{"formula": "Sn3TiSe8", "sg": "C2/m, No. 12", "case": "(100) biaxial strain, ε = -1%", "xc": "PBE+D3(BJ)", "average volume per atom [Å3/atom]": 24.1}
{"formula": "LiGd2Ge2Si", "sg": "Pnnm", "xc": "PBE+U", "average volume per atom [Å3/atom]": 21.0}
{"formula": "L10 iron platinum", "sg": "P4/mmm, No. 123", "case": "(001) biaxial strain, ε = +1.5%", "xc": "PET-OMat-S (machine-learned potential)", "average volume per atom [Å3/atom]": 13.1, "measured": "unstrained FePt (P4/mmm): volume = 13.80 Å³/atom (diffraction)"}
{"formula": "ordered Hg0.5Zn0.5S0.5Te0.5", "sg": "P3m1, No. 156", "xc": "Stillinger-Weber (force field)", "average volume per atom [Å3/atom]": 26.0}
{"formula": "GaAl2Sb3", "sg": "I-4m2", "case": "+0.5% uniaxial strain along [001]", "xc": "MACE-MPA-0 (machine-learned potential)", "average volume per atom [Å3/atom]": 29.9}
{"formula": "Ga2InAs2Sb", "sg": "P3m1, No. 156", "case": "(0001) biaxial strain, ε = +4.5%", "xc": "MACE-MPA-0 (machine-learned potential)", "average volume per atom [Å3/atom]": 29.7}
{"formula": "fcc ruthenium", "xc": "PW91", "average volume per atom [Å3/atom]": 13.8, "measured": "Ru (P63/mmc): volume = 13.57 Å³/atom (diffraction)"}
{"formula": "cubic double perovskite WCdSr2O6", "xc": "PBEsol", "average volume per atom [Å3/atom]": 13.9}